Simulation summary

DFT (PBEsol) gives 2H-SiC a calculated minimum direct energy gap of 3.841 eV. Experiment gives SiC (cubic, F-43m) a smallest direct gap of 6.0 eV (300 K). DFT (PBEsol) predicts that ordered HgS0.5Se0.5 (P3m1) has a ρ_calc of 7.803 g cm⁻³, a mean nearest-neighbour (NN) spacing of 2.579 Å, a unit cell dimension a of 4.252 Å, a unit cell dimension c of 6.963 Å and an avg. NN distance at the Hg site (4 neighbors) of 2.607 Å. DFT (PBE) gives PtFeCo (I4mm) a ρ_calc of 13.18 g cm⁻³, a mean nearest-neighbour (NN) spacing of 2.509 Å, a unit cell dimension a of 2.774 Å and an avg. NN distance at the Pt site (12 neighbors) of 2.710 Å. PET-OMat-S (machine-learned potential) predicts that Fe3HgC (Pm-3m) has a compression modulus of 171 GPa. DFT-LDA gives α-quartz SiO2 (P3221) a ρ_calc of 2.699 g cm⁻³, a mean nearest-neighbour (NN) spacing of 1.613 Å, a unit cell dimension a of 4.878 Å, a unit cell dimension c of 5.381 Å and a minimum pair distance r_min around Si sites of 1.613 Å. Measurements on it find a density of 2.65 g/cm³ (β-quartz (low-temperature, trigonal), 298 K) and a = 4.91, c = 5.394 Å (quartz). DFT (PBE) gives WMn2Sn (Fm-3m) (+2.4% (001) biaxial strain) a V/N of 15 Å^3/atom. When unstrained WMn2Sn (Fm-3m) is measured, the volume is 15.75 Å³/atom (diffraction). DFT (PBE) predicts that Pd5CuSn2 (Pmm2) has an electronic density of states near the Fermi level (within about 0.2 eV) of 0.402 states/eV per atom. PET-OMat-S (machine-learned potential) predicts that ceria (CeO2) (Fm-3m) (remark: without LO-TO splitting) has an ω_max(Γ) of 417 1/cm. In experiments on it, the highest zone-centre phonon is 465 cm⁻¹ (fluorite). DFT (PBE) gives Pd8PI (P-4) (uniaxial [110] strain of -2%) a V/N of 17 Å^3/atom. DFT (PBE) predicts that AgCuAu2Sn2 (Immm) has a distance from tin to the furthest atom in its first coordination sphere of 3.116 Å. r2SCAN+rVV10 gives HS (P41212) a unit cell dimension a of 4.300 Å, a unit cell dimension c of 13.61 Å, a ρ_calc of 1.746 g cm⁻³, a mean nearest-neighbour (NN) spacing of 1.356 Å and a minimum pair distance r_min around H sites of 1.356 Å. DFT (PBEsol) gives As2FeAlO6 (R3m) an electron band mass of 2.91 m0. MACE-MPA-0+D3(BJ) (machine-learned potential) gives ordered Ga0.5Al0.5P (P3m1) (cell parameters taken from GaAlAs2) a compression modulus of 57 GPa. DFT (PBE) predicts that VNbS4 (Cmmm) (+3% biaxial strain in the (001) plane, other dimensions held) has a mean nearest-neighbour (NN) spacing of 2.398 Å, a smallest first-neighbour distance of niobium of 2.432 Å and a distance from niobium to the furthest atom in its first coordination sphere of 2.592 Å. PET-OMat-S (machine-learned potential) predicts that RuIrCo2 (P4/mmm) has an arithmetic mean of the Voigt and Reuss shear moduli of 142.1 GPa, a VRH-averaged elastic modulus E of 351.8 GPa, a stiffness matrix element C11 of 347.1 GPa, a stiffness matrix element C12 of 135.6 GPa, a stiffness matrix element C13 of 174.0 GPa and a stiffness matrix element C33 of 357.1 GPa. DFT (PBEsol) gives InNbO4 (Cmmm) (+2% (001) biaxial strain) a hole effective mass m_h* harmonically averaged over directions of 1.972 m0, a strain-induced change in total energy of 8.740 meV/atom and an average in-plane normal stress (+ tensile, − compressive) of 5.869 GPa. PET-OMat-S (machine-learned potential) gives VMoS5 (I4mm) a V/N of 31 Å^3/atom. DFT (PBE) gives fcc Ir (Fm-3m) a stiffness matrix element C44 of 256.2 GPa, a Poisson's ratio from the Hill-averaged bulk and shear moduli of 0.238, an aggregate compressional wave velocity V_P of 5.417 km/s, a transverse wave speed c_T in a polycrystalline solid of 3.176 km/s and a Debye temperature from elastic wave velocities of 429.6 K. As measured, it has a C44 of 262 GPa (fcc), a Poisson's ratio of 0.2495 (cubic, 298 K), a longitudinal speed of sound of 5285 m/s (polycrystal, 293 K), a transverse speed of sound of 3050 m/s (fcc) and a Debye temperature of 429.62 K (cubic, 0 K, from elastic constants). PBE+D3(BJ) gives PdSeTe (P3m1) a ρ_calc of 8.094 g cm⁻³, a mean nearest-neighbour (NN) spacing of 2.612 Å, a unit cell dimension a of 3.907 Å, a unit cell dimension c of 4.858 Å and an avg. NN distance at the Pd site (6 neighbors) of 2.625 Å. DFT (PBEsol) predicts that AgBiS2 (R-3m) (input structure in space group P-3m1) has a V/N of 21 Å^3/atom. As measured, AgBiS2 (P-3m1) has a volume of 22.79 Å³/atom (diffraction). DFT (PBEsol) predicts that Cr3NbN4 (P4/mmm) has an electronic density of states near the Fermi level (within about 0.2 eV) of 0.660 states/eV per atom, a spin polarisation near the Fermi level of 44.45 % and a largest on-site spin moment of 2.361 μB. rev-vdW-DF2 predicts that α-GeSe (Pnma) has a formation energy from the elements of -0.2 eV/atom. In the lab, GeSe (Pnma) shows a formation enthalpy of -50.3 kJ/mol (298.15 K, fluorine combustion calorimetry). DFT (PBEsol) gives PbSrRu2O6 (Fm-3m) a formation energy from the elements of -1.4 eV/atom. MACE-MPA-0 (machine-learned potential) predicts that AgAuGa2O4 (P-6m2) has a stiffness matrix element C44 of 29.26 GPa.